Simulation summary

Ag3Cu4Hf4Pd (space group Fmm2, orthorhombic) was studied in DFT-PBEsol, where its density of states within about 0.4 eV of the Fermi level equals 0.449 states/eV per atom. Ge2H6O2S (space group Cmcm, orthorhombic) was studied in optB88-vdW, where its electron effective mass equals 0.79 electron masses. C5TaTi4 (space group I4/m, tetragonal) (at 10 GPa) was studied in TM, where its density of states within about 0.2 eV of the Fermi level equals 0.209 states/eV per atom. Within DFT-PBEsol, Ca2MnWO6 (space group P21/c) is found to have a formation energy of -2.6 eV per atom. Within HISS, AlMn (space group Pm-3m, cubic) (spins up-up-down-down) is found to have a largest spin moment on one atom of 3.572 μB. As measured, AlMn (τ, P4/mmm) has an ordered moment of 1.94 μB (for Mn). Within DFT-HSE06, Mg2SnTe5Zn2 (space group I-4m2, tetragonal) is found to have a density of 4.587 g/cm³, a mean distance to the nearest neighbour of 2.760 Å, a lattice constant a of 4.497 Å, a lattice constant c of 33.51 Å and a mean distance from the Sn site to its 4 nearest neighbours of 3.097 Å. Within DFT-HSE06, AuCo2In3Ni4 (space group Pm, monoclinic) is found to have a density of states within about 0.2 eV of the Fermi level of 0.335 states/eV per atom, a spin polarisation near the Fermi level of -13.62 % and a largest spin moment on one atom of 2.237 μB. Within DFT-r2SCAN, AgGa3PdRhY3 (space group P-6, hexagonal) (-1.5% uniaxial strain along [11-20]) is found to have a lattice constant a of 7.343 Å, a lattice constant c of 3.847 Å, a density of 7.402 g/cm³, a mean distance to the nearest neighbour of 2.752 Å, a shortest distance from Pd to its first shell of neighbours of 2.778 Å and a longest distance from Pd to its first shell of neighbours of 2.909 Å. AuNi2Ti (space group P4/mmm, tetragonal) was studied in RPA@r2SCAN, where its formation energy equals -0.3 eV per atom. Within PBEsol+DMFT, 211 MAX phase AlCV2 is found to have a largest lasting moment of a d shell in the paramagnet of 0.114 μB, a largest instantaneous moment of a d shell of 1.791 μB and a mass enhancement of the quasiparticles of 1.215. Within TPSS, AsCoNi (space group F-43m, cubic) (remark: doubtful: it includes the strain energy of another functional's geometry) is found to have an energy relative to the P-62m structure of 60.47 meV/atom. ScCdGa (space group P-6m2) (on the lattice of ScAgGa) was studied in DFT-HSE06, where its density of states within about 0.2 eV of the Fermi level equals 0.382 states/eV per atom and its mean Fermi velocity equals 8.290 10⁵ m/s. Within WC, BiLaO6Zn2 (space group R-3, rhombohedral) is found to have a calculated smallest direct gap of 1.712 eV. CdN2Si (space group I-42d, tetragonal) (+1.2% biaxial strain in the (001) plane) was studied in DFT-PBEsol, where its hole mass (harmonic mean over directions) equals 1.007 m_e, its energy relative to the unstrained cell equals 2.102 meV/atom and its mean in-plane stress, positive in tension equals 2.405 GPa. rock-salt YN (space group Fm-3m) was studied in DFT (LDA), where its volume equals 14 Å³ per atom. In experiments on it, the volume is 14.50 Å³/atom (diffraction). Within rVV10, MnBr2 (space group C2/m) (remark: doubtful) is found to have an electron effective mass of 1.80 electron masses.